Computed values

BiAsSTe2 in R3m, keeping the BiSbSTe2 lattice by PBE+D3(BJ) -> average distance from each atom to its closest neighbor 2.917 Å, avg. NN distance at the As site (6 neighbors) 2.855 Å
α-gallia in R-3c, at 6 GPa by GW (G0W0@PBE) -> computed band gap Eg 4.47 eV; vs measured: Ga2O3 (α, corundum, R-3c) at ambient pressure: band gap 5.1 eV
aluminum gallium oxide AlGa3O6 in Cm, under biaxial strain of +1% in the (010) plane by TPSS -> electron effective mass m* 0.27 mₑ
hafnium niobium carbide HfNb4C5 in R-3m, under biaxial strain of +2.4% in the (0001) plane by vdW-DF-C09 -> computed band gap Eg 0.00 eV
intermetallic CuAl3 in Pm-3m by SCAN -> density of states N(E) averaged over approximately EF ± 0.2 eV 0.357 states/eV per atom, average band velocity magnitude at EF 12.24 10⁵ m/s
chromium mononitride (CrN) in I4/mmm, strained +3.6% in shear between [100] and [001] by PBEsol -> average distance from each atom to its closest neighbor 2.031 Å, minimum first-shell distance around N 2.031 Å, largest N–ligand distance in the first coordination shell 2.039 Å
sodium lanthanum titanate (NaLaTi2O6) in P4/mmm by PBEsol (remark: doubtful) -> electron effective mass m* 0.60 mₑ
wurtzite AlP in P63mc, on the lattice of GaP by GW (G0W0@PBE) -> computed band gap Eg 2.81 eV; vs measured: unstrained AlP (phase not stated): band gap 2.45 eV (approximate)
Ga3Al3P5As in Pmm2 by PBE -> lowest optical-branch frequency at the BZ center (negative for an imaginary mode) 71.32 cm^-1, ε∞ (isotropic average) 9.717, n∞ (orientational average) 3.117
Zr2SSe2Te in P3m1, +1% strain applied along the [1-100] axis by r2SCAN+rVV10 -> density of states N(E) averaged over approximately EF ± 0.4 eV 0.336 states/eV per atom
ZrTiSiGe in Pmmm, +3% strain applied along the [001] axis by PBEsol -> density of states N(E) averaged over approximately EF ± 0.2 eV 0.538 states/eV per atom, average band velocity magnitude at EF 3.560 10⁵ m/s, strain energy Es 3.143 meV atom⁻¹, uniaxial normal stress (compression negative) 2.336 GPa
Al4Sb3P in P-43m by PBEsol -> average volume per atom 26.8 A^3/atom
A-type yttrium(III) oxide in P-3m1, under biaxial strain of +3% in the (11-20) plane by PBE -> strain energy Es 14.09 meV atom⁻¹, half-trace of the in-plane stress tensor (compression negative) 5.573 GPa
bismuth manganese iron oxide Bi2MnFeO6 in R3 by LDA -> magnetization M 0.70 μ_B/atom
calcium carbonate (CaCO3) in P321 by SCAN (remark: doubtful: it includes the strain energy of another functional's geometry) -> ΔEf -2.49 eV per atom; vs measured: CaCO3 (R-3c): formation enthalpy -288.4 kcal/mol (298 K, from sum of reaction enthalpies)
Mg4TeSe3 in R3m by PBE -> computed direct band gap 1.539 eV
Sn2CSe6 in C222, at 4.5 GPa by LDA (remark: doubtful: so small a gap may close between the k-points) -> computed band gap Eg 0.07 eV
magnesium cadmium sulfide Mg5Cd3S8 in P222, uniaxial strain ∥ [100]: +1%, transverse dimensions constant by PBE -> computed direct band gap 2.374 eV
AsNbO4 in Cmcm, keeping the AsVO4 lattice by r2SCAN+rVV10 -> computed band gap Eg 0.48 eV
FeRu in P4/mmm by PW91+SOC (remark: doubtful) -> density of states N(E) averaged over approximately EF ± 0.2 eV 1.338 states/eV per atom, average band velocity magnitude at EF 4.432 10⁵ m/s
scandium indium aluminum nitride ScInAlN3 in I4mm, under biaxial strain of +1.5% in the (001) plane by PBEsol -> εzz (z normal to the (001) plane) -1.198 %
intermetallic Fe2Co2PtNi in P4mm, under biaxial strain of +1.2% in the (001) plane by MACE-MPA-0 (machine-learned potential) -> average volume per atom 12.3 A^3/atom
HScO2 in Pa-3 by PET-OMat-S+D3(BJ) (machine-learned potential) -> average volume per atom 8.8 A^3/atom
mercury vanadium sulfide HgV2S4 in Fd-3m by PBEsol -> D_calc 5.354 g/cm3, average distance from each atom to its closest neighbor 2.421 Å, length of lattice vector a 10.22 Å, avg. NN distance at the V site (6 neighbors) 2.410 Å
tantalum niobium carbide Ta2Nb3C5 in Immm, +1.5% strain applied along the [100] axis by PBE -> density of states N(E) averaged over approximately EF ± 0.2 eV 0.357 states/eV per atom
Ga3Al4PAs6 in Cm, under biaxial strain of -2% in the (100) plane by PBE -> average volume per atom 22.5 A^3/atom
In6PAs5 in Cm, -4.5% biaxial strain in the (100) plane by PBEsol -> average volume per atom 26.5 A^3/atom
WMoGeSi3 in Cm by MS2 -> density of states N(E) averaged over approximately EF ± 0.2 eV 0.094 states/eV per atom
spinel cadmium thioaluminate in Fd-3m by PBE -> average volume per atom 19.9 A^3/atom; vs measured: CdAl2S4 (I-4): volume 22.82 Å³/atom (diffraction)
BaPbSn2O6 in P4/mmm, -3% uniaxial strain along [110] by PBE (remark: doubtful) -> directionally averaged hole effective mass (harmonic mean) 1.422 mₑ
magnesium chromium sulfide MgCr4S8 in R3m, +1.5% strain applied along the [11-20] axis by PBE -> DOS spin polarization near EF 89.14 %, highest spin moment of any atom 2.791 Bohr magnetons, strain energy Es 1.050 meV atom⁻¹, uniaxial normal stress (compression negative) 1.028 GPa
GdCu2Sn2 in P4/nmm by PBE+U -> length of lattice vector a 4.423 Å, c lattice constant 10.74 Å